Simulation summary

Task: estimate the r²SCAN+U result for MnAl2O4 spinel (Fd-3m).
Answer: bulk modulus 199 GPa
In the lab, it shows a bulk modulus of 200 GPa (single crystal, Brillouin scattering).

Q: What does HSE06 hybrid DFT give for jadeite (NaAlSi2O6) (C2/c)?
A: The calculated least direct gap is 7.52 eV.

Task: estimate the r2SCAN meta-GGA result for D03 Fe$_{3}$Ge.
Answer: net moment 1.79 μB per atom
In the lab, it shows a saturation moment per atom of 1.323 μB (saturation magnetisation).

Task: estimate the r2SCAN meta-GGA result for the orthorhombic Y$_{2}$Pd$_{4}$Zn$_{3}$(0 1 0) surface (Cmce, #64).
Answer: surface energy 1.34 J/m²

Q: What does r2SCAN meta-GGA give for hexagonal YNiP (P6$_{3}$/mmc, #194)?
A: The volume is 16.9 Å³ per atom.

Task: estimate the r2SCAN meta-GGA result for hexagonal BaCuSb (P6$_{3}$/mmc, #194).
Answer: energy of formation -0.84 eV per atom

Task: estimate the r²SCAN+rVV10 result for the (311) surface of Cs2AgSbCl6 double perovskite (Fm-3m) (remark: perhaps lowered by a distortion).
Answer: surface energy 0.30 J/m²

Q: What does the study of a defect (r²SCAN, against HSE06's band edges, with one trapped carrier's self-interaction removed) give for the V$_\text{Mg}$ defect in olivine magnesium orthogermanate?
A: The defect's formation energy in mid-gap, under the growth that favours it is 2.83 eV.

Q: What does r2SCAN meta-GGA give for the tetragonal Ti$_{2}$Ta$_{3}$Mo$_{4}$(1 1 4) surface (I4/mmm, #139)?
A: The work function is 4.20 eV.

Task: estimate the r²SCAN+U result for the F$_\text{i}$ defect in distorted infinite-layer CaFeO$_{2}$.
Answer: volume that one added F atom takes up 15.5 Å³ and change of the cell's net moment with one F atom added 1 μB

Task: estimate the r2SCAN meta-GGA result for orthorhombic YPd$_{2}$Ge (Pnma, #62).
Answer: density 8.53 g/cm³, energy above competing phases -14 meV/atom, cohesive energy 4.99 eV/atom and states at Fermi level 0.34 per eV per atom

Q: What does the study of a defect in DD-RSH-CAM (with r²SCAN+rVV10's lattice and size correction) give for the Ga$_\text{Se}$ defect in tetragonal AgGa$_{2}$AsSe$_{2}$ (I$\bar{4}$m2, #119)?
A: The defect's donor level by DD-RSH-CAM, below the conduction-band bottom is 0.75 eV, the defect's acceptor level by DD-RSH-CAM, above the valence-band top is 0.74 eV and the defect's deepest level by DD-RSH-CAM, from the nearer band edge is 0.41 eV.